DFT results

| crystal | symmetry | case | observed | method | remark | result |
|---|---|---|---|---|---|---|
| Ti3SiO8 | Cm | - | - | r2SCAN+D3(BJ)-ATM | - | calculated maximum bandgap in the neighbourhood of the Fermi energy 3.175 eV; calculated HOMO-LUMO gap 3.175 eV |
| ScCu2InO4 | C2/m, #12 | Cd_Cu (site 2 of 3), 1 out of 8 | - | DFT-r2SCAN | - | calculated maximum bandgap in the neighbourhood of the Fermi energy 0.905 eV; calculated HOMO-LUMO gap 0.000 eV |
| ordered Sc0.2Al0.8N | Cm, #8 | H_i^{0}, simulation box of 50 atoms | Sc0.2Al0.8N (wurtzite, P63mc): band gap 5.4 eV (film, optical absorption) | DFT-HSE06 | - | calculated maximum bandgap in the neighbourhood of the Fermi energy 4.025 eV; calculated HOMO-LUMO gap 0.000 eV |
| In4Se3S | P-3m1 | - | - | N12 | - | calculated maximum bandgap in the neighbourhood of the Fermi energy 0.560 eV; calculated HOMO-LUMO gap 0.560 eV |
| BaMgAg2V2O8 | P-3, #147 | W_V, 1 out of 6 | - | DFT-r2SCAN | - | calculated maximum bandgap in the neighbourhood of the Fermi energy 2.947 eV; calculated HOMO-LUMO gap 0.000 eV |
| Sn3Ge3Se2Te4 | P1, #1 | Ga_Ge (site 3 of 3), 1 out of 6 | - | mTASK | - | calculated maximum bandgap in the neighbourhood of the Fermi energy 0.632 eV; calculated HOMO-LUMO gap 0.000 eV |
| In5NP4 | I-4, #82 | - | - | HISS | - | calculated maximum bandgap in the neighbourhood of the Fermi energy 1.340 eV; calculated HOMO-LUMO gap 1.340 eV |
| UPbO4 | Pbcm, #57 | Ca_Pb, 1 out of 4 | - | DFT-r2SCAN | - | calculated maximum bandgap in the neighbourhood of the Fermi energy 1.798 eV; calculated HOMO-LUMO gap 1.798 eV |
| Mg2Cd5STe6 | Cm, #8 | - | - | DFT-HSE06 | - | calculated maximum bandgap in the neighbourhood of the Fermi energy 1.746 eV; calculated HOMO-LUMO gap 1.746 eV |
| Na2YBiTe4 | P2/m, #10 | Sn_Bi, 1 out of 4 | - | MS0 | - | calculated maximum bandgap in the neighbourhood of the Fermi energy 1.097 eV; calculated HOMO-LUMO gap 0.000 eV |
| Ga8Se3S5 | P1 | neutral Ga vacancy (site 2 of 8), 32-atom cell | - | HSE06+D3(BJ) | doubtful: the moment doesn't fit the electron count, so bands are partly filled on this k-mesh | calculated maximum bandgap in the neighbourhood of the Fermi energy 1.127 eV; calculated HOMO-LUMO gap 0.000 eV; total magnetization of the cell 0.500 μ_B; max. atomic spin moment ms 0.245 μ_B |
| Cd2SSe | P-4m2 | - | - | DFT-HSE06 | - | calculated maximum bandgap in the neighbourhood of the Fermi energy 1.699 eV; calculated HOMO-LUMO gap 1.699 eV |
| GaAl2P2As | I-4m2, #119 | Pb_Al, Pb doping level: 5.56% | - | DFT-HSE06 | doubtful: the k-mesh, or the interpolation on it, may be too coarse | calculated maximum bandgap in the neighbourhood of the Fermi energy 1.409 eV |
| In4Ga3P6As | Imm2, #44 | Sb_P (site 6 of 6), 1 out of 12 | - | DFT-HSE06 | - | calculated maximum bandgap in the neighbourhood of the Fermi energy 1.214 eV; calculated HOMO-LUMO gap 1.214 eV |
| SrAl4O7 | C2/c | - | SrAl4O7 (C2/c): optical gap 5.11 eV (powder, doped with 15% Dy3+, combustion synthesis, UV absorption) | DFT-r2SCAN | - | calculated maximum bandgap in the neighbourhood of the Fermi energy 4.474 eV; calculated HOMO-LUMO gap 4.474 eV |
| Ga2S3 | I41md | Al substituting for Ga, 1 in 16 | undoped Ga2S3 (Cc): band gap 3.2 eV | r2SCAN+D3(BJ)-ATM | - | calculated maximum bandgap in the neighbourhood of the Fermi energy 3.149 eV; calculated HOMO-LUMO gap 3.149 eV |
| Al6P5Sb | P3m1, #156 | Zn_Al (site 5 of 6), Zn doping level: 16.7% | - | DFT-r2SCAN | - | calculated maximum bandgap in the neighbourhood of the Fermi energy 0.510 eV; calculated HOMO-LUMO gap 0.000 eV |
| ordered Cd0.4Zn0.6Te | Cm, #8 | - | Cd0.4Zn0.6Te (alloy, zinc blende, F-43m): optical gap 1.7 eV (film, direct; thermally evaporated, annealed at 400 C in Ar, UV-VIS-NIR spectroscopy) | DFT-HSE06 | - | calculated maximum bandgap in the neighbourhood of the Fermi energy 1.836 eV; calculated HOMO-LUMO gap 1.836 eV |
| Ga6AlAs7 | I-4m2, #119 | - | - | DFT-HSE06 | - | calculated maximum bandgap in the neighbourhood of the Fermi energy 1.451 eV; calculated HOMO-LUMO gap 1.451 eV |
| PoS | P1 | neutral O interstitial, 24-atom cell | - | HSE12s | - | calculated maximum bandgap in the neighbourhood of the Fermi energy 0.894 eV; calculated HOMO-LUMO gap 0.894 eV |
| Si2CN4 | Aea2 | Mn substituting for Si, 25% Mn | - | DFT-r2SCAN | doubtful | calculated maximum bandgap in the neighbourhood of the Fermi energy 1.855 eV |
| monoclinic gadolinium orthoniobate | - | - | band gap 4.93 eV (monoclinic fergusonite, powder, UV-vis diffuse reflectance) | DD-PBE0 | - | calculated maximum bandgap in the neighbourhood of the Fermi energy 5.405 eV; calculated HOMO-LUMO gap 5.405 eV; max. atomic spin moment ms 6.931 μ_B |
| CaAg2SnS4 | I-42m, #121 | S_Sn^{0}, simulation box of 32 atoms | - | DFT-PBEsol | - | calculated maximum bandgap in the neighbourhood of the Fermi energy 0.719 eV; calculated HOMO-LUMO gap 0.719 eV |
| wurtzite-stannite Ag2HgSnSe4 | - | - | - | DFT-HSE06 | - | calculated maximum bandgap in the neighbourhood of the Fermi energy 0.432 eV; calculated HOMO-LUMO gap 0.432 eV |